First-principles data

## Ta6CN2 (space group P312)
HSE06 results
DOS within ~0.2 eV of E_F: 0.240 states/eV per atom
VRH shear modulus G: 170.9 GPa
Young's modulus (Voigt–Reuss–Hill average): 432.0 GPa
C11: 523.8 GPa
C12: 187.3 GPa
C13: 192.7 GPa

## Hf3MgN4 (space group Pm-3m), shear strain of +1.2% between the [001] and [110] directions
PET-OMAD-S (machine-learned potential) results
elastic strain energy: 0.789 meV atom⁻¹
shearing stress (τ): 1.885 GPa

## MoK3O3F3 (space group R3)
PBEsol results
static dielectric constant: 7

## Cd3Se2Te (space group Imm2)
LDA results
remark: without LO-TO splitting
top zone-centre optical mode: 194 cm^-1

## CoPtB2 (space group Amm2)
LDA results
DOS within ~0.2 eV of E_F: 0.430 states/eV per atom
average Fermi velocity: 3.942 10⁵ m/s

## RuAl2 (space group I4/mmm), +2.25% uniaxial strain along [001]
N12 results
lowest Γ-point phonon frequency excluding acoustic modes (imaginary reported as negative): 236.6 cm^-1

## AlGa3BSb5 (space group Imm2)
LDA results
formation energy from the elements: 0.1 eV atom⁻¹

## RbLaIn2Br6 (space group R3)
GW (G0W0@HSE06) results
calculated minimum direct band gap: 5.421 eV

## orthorhombic InS (space group Pnnm)
HSE06 results
calculated minimum direct band gap: 2.332 eV
measured: smallest direct gap = 2.58 eV (orthorhombic, single crystal, 10 K, optical absorption)

## cooperite (PtS)
LDA results
calculated minimum direct band gap: 0.561 eV
measured: optical gap = 0.8 eV (tetragonal, B17, polycrystal)

## ZnHg2SeTe2 (space group Imm2), at 1.5 GPa
PET-OMat-S (machine-learned potential) results
lowest Γ-point phonon frequency excluding acoustic modes (imaginary reported as negative): 17.01 cm^-1

## MnPd5 (space group Cmmm)
mBEEF results
formation energy from the elements: -0.3 eV atom⁻¹

## CrFeCoPb (space group F-43m), on the lattice of CrFeCoGe
SCAN results
magnetization M: 0.8 μB/atom

## AlAgS2 (space group P3m1), +1.5% isotropic strain within the (0001) plane
PET-MAD-S 1.6 (machine-learned potential) results
V/N: 19 A^3/atom
measured: unstrained AlAgS2 (P3m1): volume = 18.14 Å³/atom (diffraction)

## TaNbO2Br4I2 (space group Cm), +0.8% uniaxial strain along [001]
optB86b-vdW results
calculated minimum direct band gap: 0.992 eV

## WTi2 (space group I4/mmm), -3% isotropic strain within the (001) plane
PBEsol results
calculated electronic band gap: 0.0 eV

## MgCu2SiSe2Te2 (space group C2)
PBEsol results
remark: without LO-TO splitting
top zone-centre optical mode: 380 cm^-1

## Zr2CN (space group Pmma)
HSE06 results
remark: doubtful: it includes the strain energy of another functional's geometry
formation energy from the elements: -1.3 eV atom⁻¹

## ZnCd2SeSTe (space group C2)
MACE-MPA-0 (machine-learned potential) results
VRH shear modulus G: 16.20 GPa
Young's modulus (Voigt–Reuss–Hill average): 43.32 GPa
highest phonon frequency at q = 0 for the cell used in the calculation: 254.8 cm^-1
mixing energy relative to Cd2ZnS2Te and Cd2ZnSe2Te in the Imm2 structure: -0.317 meV atom⁻¹
Poisson's ratio (Hill): 0.337
longitudinal sound speed in the polycrystalline material: 3.592 km s⁻¹

## ScCoC2 (space group Amm2)
LDA results
remark: without LO-TO splitting
top zone-centre optical mode: 1387 cm^-1

## ordered Cs1.5Na1.5P (space group R-3m)
PBEsol results
average electron effective mass: 0.15 m_e

## CdTi2C (space group R3m)
rMS-RPBEl results
V/N: 15 A^3/atom

## RhNb4 (space group I4/m)
SevenNet-l3i5 (machine-learned potential) results
K_0: 179 GPa

## Pb5SnS5Se (space group P3m1), +3.6% biaxial strain in the (0001) plane, other dimensions held
r2SCAN results
remark: without LO-TO splitting
top zone-centre optical mode: 216 cm^-1